First-principles data

r²SCAN run on Li2Ag4As2TeS7 (Pm) finished: volume = 22.9 Å³/atom
HSE06 run on tetragonal ZnCuO₂ (P4₂/mmc, tetragonal), temperature: 300 finished: share of the heat-carrying phonons' scattering that is by four-phonon collisions in HSE06 at 300 K = 8 %, free path beyond which half of the heat is carried at 300 K by the Boltzmann equation in HSE06 = 47.1 nm
phonons at Γ and the response to a field (r2SCAN+rVV10) run on orthorhombic ZnSb₂ (Pna2₁, orthorhombic) finished: static permittivity, as AMSET was given it = 13.5, polar phonon's effective energy = 19 meV
r2SCAN+rVV10 run on monoclinic AlGaAgNaO₄ (Pc, monoclinic) finished: net magnetic moment = 0.00 μB/atom
r2SCAN with the gap of HSE06, with independent particles run on triclinic Nb₃Sc₁₁O₂₄ (P1, triclinic) finished: highest principal long-wave refractive index = 2.14, energy of the single oscillator that stands for its dispersion = 8.8 eV
G₀W₀@r2SCAN, before the exciton run on monoclinic NbTa₃Tl₂O₁₁ (C2/c, monoclinic) finished: calculated band gap by G0W0, before the exciton = 3.39 eV
r2SCAN with independent particles and HSE06's gap run on orthorhombic Ge₇Se₈ (Amm2, orthorhombic) finished: spread of the onset of absorption between polarisations = 0.66 eV, electronic permittivity by independent particles = 8.96, limiting solar efficiency of a film 500 nm thick = 20.4 %, absorption coefficient at 589 nm = 7.92 per μm
r²SCAN run on tetragonal MgTb₂Ge₂ (P4/mbm, tetragonal) finished: phonon-limited resistivity at 300 K along the best direction in r2SCAN = 28.10 μΩ cm
r2SCAN+U, with HSE06's ε∞ run on triclinic Na₄MgFe₃P₄O₁₆ (P-1, triclinic) finished: static dielectric constant = 11.8
HSE06 run on NaMgBi (P4/nmm) finished: calculated least direct gap = 0.74 eV
r²SCAN run on trigonal Cs₃ScP₂O₈ (P-3m1, trigonal) (remark: without LO-TO splitting) finished: highest zone-center phonon frequency = 1093 cm-1
r²SCAN run on tetragonal WBi₄O₈Te (P-42m, tetragonal) finished: formation energy = -1.42 eV/atom
HSE06 run on rhombohedral SnGeAs₂ (R3m, rhombohedral) finished: calculated band gap = 0.00 eV
HSE06 run on cubic Ga₄ZnHgO₈ (F-43m, cubic) finished: calculated least direct gap = 2.88 eV
r²SCAN run on anti-bixbyite Mg₃Sb₂ finished: bulk modulus = 42 GPa; vs measured: Mg3Sb2 (trigonal CaAl2Si2-type, P-3m1): bulk modulus = 38 GPa (300 K, equation of state fit to powder XRD)
HSE06+D3 run on hexagonal ZrAt₂ (P6₃/mmc, hexagonal) finished: calculated least direct gap = 1.28 eV, density = 9.24 g/cm³, energy above competing phases = 21 meV/atom
r²SCAN run on rhombohedral CoAlB₂O₆ (R-3, rhombohedral), temperature: 300, grain: 20 finished: lattice thermal conductivity in its best direction at 300 K by the Boltzmann equation in r2SCAN = 51.08 W/(m K), mean lattice thermal conductivity with one isotope of each element at 300 K by the Boltzmann equation in r2SCAN = 48.23 W/(m K), share of the heat-carrying phonons' scattering that is by four-phonon collisions at 300 K by the Boltzmann equation in r2SCAN = 2.0 %, free path beyond which half of the heat is carried at 300 K by the Boltzmann equation in r2SCAN = 64.7 nm, lattice thermal conductivity along a at 300 K by the Boltzmann equation in r2SCAN = 51.08 W/(m K), lattice thermal conductivity along b at 300 K by the Boltzmann equation in r2SCAN = 51.08 W/(m K)
G₀W₀@r2SCAN, with spin-orbit coupling where it matters, at 300 K run on ilmenite SnTiO₃, start: r²SCAN, carriers: holes finished: density-of-states mass of the holes by G0W0 = 0.51 mₑ
r²SCAN run on orthorhombic Al₃LiGeSb₂ (Imm2, orthorhombic) finished: net magnetic moment = 0.00 μB/atom
r2SCAN+rVV10 run on orthorhombic Mn₃TlRbTe₄ (Pbam, orthorhombic) finished: shear modulus = 11 GPa, Young's modulus = 28 GPa
r2SCAN+rVV10 run on hexagonal Sn₃Sc₅O (P6₃/mcm, hexagonal) finished: net magnetic moment = 0.00 μB/atom
PBEsol run on hexagonal Ni₄YB(11-22) surface (P6/mmm, hexagonal), no spin finished: surface energy = 2.22 J/m2
perturbation theory (r2SCAN) run on hexagonal LiRb₂Sb (P6₃/mmc, hexagonal), temperature: 600, bands: hse06, carriers: holes, doping: 19 finished: electronic permittivity, as AMSET was given it = 5.8
r²SCAN run on Cs8Te (I4/m) finished: largest atomic moment = 0.03 μB, magnetisation = 0.00 T, size of the spin polarisation at Fermi level = 0.00 %
r²SCAN run on Y2InSbO7 (Imma) finished: density = 6.18 g/cm³, energy above competing phases = -4 meV/atom, cohesive energy = 5.77 eV/atom
r2SCAN, harmonic run on InTi₂C MAX phase, element: In finished: lowest optical phonon at Γ (negative if imaginary) by r2SCAN = 67 cm⁻¹, highest phonon at Γ without the LO shift by r2SCAN = 632 cm⁻¹, lowest phonon among the waves that double the cell (negative if imaginary) by r2SCAN = 43 cm⁻¹, most imaginary phonon (negative, or 0 if there is none) by r2SCAN = 0 cm⁻¹, top of the phonon spectrum by r2SCAN = 652 cm⁻¹, mean phonon frequency by r2SCAN = 313 cm⁻¹
r2SCAN+U run on YCuO2 (R-3m) finished: shear modulus = 36 GPa, Young's modulus = 98 GPa
strained cells' levels (r2SCAN, without spin-orbit coupling) run on Ba2PI (R-3m), temperature: 300, bands: hse06, carriers: holes, doping: 19 finished: holes' deformation potential = 1.6 eV
r²SCAN run on trigonal GaNiLi (P-3m1, trigonal), spin-orbit: if heavy finished: phonon-limited resistivity at 300 K along the best direction = 9.11 μΩ cm, ratio of the highest to the lowest resistivity by direction = 1.03, phonon-limited resistivity at 77 K by Ziman's formula in r2SCAN, with any correction for spin-orbit coupling = 1.44 μΩ cm, rise of the phonon-limited resistivity with temperature at 300 K in r2SCAN, with any correction for spin-orbit coupling = 0.371 % per K, Drude lifetime of the electrons at 300 K in r2SCAN, with any correction for spin-orbit coupling = 13.3 fs, plasma energy in r2SCAN, with any correction for spin-orbit coupling = 6.30 eV
r²SCAN run on AgAl4 (R-3m) finished: net magnetic moment = 0.00 μB/atom
r2SCAN+U run on monoclinic V₂O₃ finished: bulk modulus = 216 GPa; vs measured: V2O3 (R-3c): bulk modulus = 197 GPa (powder, synchrotron X-ray diffraction in helium to 18.9 GPa)
HSE06 run on hexagonal CuSm₃GeS₇ (P6₃, hexagonal) (remark: 4f levels left out) finished: calculated least direct gap = 2.89 eV